{"formula": "BaLaFeNbO6", "sg": "I-4", "xc": "r²SCAN", "magnetic moment per atom [μB per atom]": 0.40}
{"formula": "scandium orthoniobate", "sg": "P-4m2", "xc": "r²SCAN", "volume per atom [Å³/atom]": 10.6}
{"formula": "CsHg2TlTe4", "sg": "I222", "xc": "r²SCAN", "remark": "doubtful", "hole effective mass mh* harmonically averaged over directions [m_0]": 0.777}
{"formula": "intermetallic Fe3MnPtNi7", "sg": "Pmmm", "xc": "GGA-PBEsol", "B0 [GPa]": 211}
{"formula": "zirconium gallium boride Zr4GaB", "sg": "P4/mcc", "case": "at 2.5 GPa", "xc": "r²SCAN", "volume per atom [Å³/atom]": 18.1}
{"formula": "Pt5PdCo6", "sg": "Immm", "xc": "r²SCAN", "magnetic moment per atom [μB per atom]": 1.22}
{"formula": "C8H6CrSe4", "sg": "P-1", "xc": "LDA", "volume per atom [Å³/atom]": 14.2}
{"formula": "zirconium molybdenum selenide ZrMoSe4", "sg": "P2/m", "xc": "r2SCAN+rVV10", "ρ [g/cm3]": 6.171, "mean nearest-neighbour distance [Å]": 2.593, "lattice constant a [Å]": 6.151, "cell length b [Å]": 3.549, "unit-cell parameter c [Å]": 6.200, "β (conventional cell) [degrees]": 90.06}
{"formula": "AsSnTe3", "sg": "P2_1/m", "xc": "PET-MAD-S 1.6 (machine-learned potential)", "volume per atom [Å³/atom]": 32.0}
{"formula": "scheelite-type calcium molybdenum oxide", "case": "+1% biaxial strain in the (001) plane", "xc": "GGA-PBEsol", "volume per atom [Å³/atom]": 12.9, "experiment": "unstrained CaMoO4 (I41/a): volume 12.98 Å³/atom (diffraction)"}
{"formula": "Zn2AlBiO6", "sg": "R3", "xc": "GGA-PBEsol", "remark": "doubtful", "hole effective mass mh* harmonically averaged over directions [m_0]": 2.249}
{"formula": "barium iron selenide BaFe2Se4", "sg": "I4/m", "case": "+1.5% biaxial strain in the (001) plane", "xc": "GGA-PBEsol", "remark": "not the ground state", "magnetic moment per atom [μB per atom]": 0.22}